First-principles data

PBE+D3(BJ) gives MoReS4 (Pm) a mean atomic volume of 17.0 Å³/atom. DFT-PBE predicts that C1 Co2 Se1 (Pmn21) has a mean atomic volume of 12.0 Å³/atom. MACE-MPA-0 (machine-learned potential) predicts that δ1-MoN has a mean atomic volume of 9.9 Å³/atom. When MoN (P63mc) is measured, the volume is 10.01 Å³/atom (diffraction). DFT-PBEsol predicts that CoIr2Al3 (P-3m1) has a mean atomic volume of 12.8 Å³/atom. DFT-PBE predicts that K3 Rb1 S4 Se1 (R3m) has a mean atomic volume of 32.5 Å³/atom. PET-OMat-S (machine-learned potential) gives MoMn (Cmmm) a mean atomic volume of 13.6 Å³/atom. MACE-MPA-0 (machine-learned potential) gives Hf1 Si2 Ti1 (Pmc21) a mean atomic volume of 16.0 Å³/atom. SevenNet-0 (machine-learned potential) predicts that SrCaMg2O8 (P-1) has a mean atomic volume of 11.8 Å³/atom. r2SCAN+D3(BJ) predicts that Hf1 S8 Se4 Sn4 Zr1 (Cm) has a mean atomic volume of 23.8 Å³/atom. DFT (LDA) gives Al1 Na1 S1 Se1 (R3m) a mean atomic volume of 18.6 Å³/atom. PBE+D3 predicts that In2GaAl3N6 (P31m) has a mean atomic volume of 12.3 Å³/atom. PET-MAD-S 1.6 (machine-learned potential) predicts that ZrAlN2 (P-3m1) has a mean atomic volume of 10.5 Å³/atom.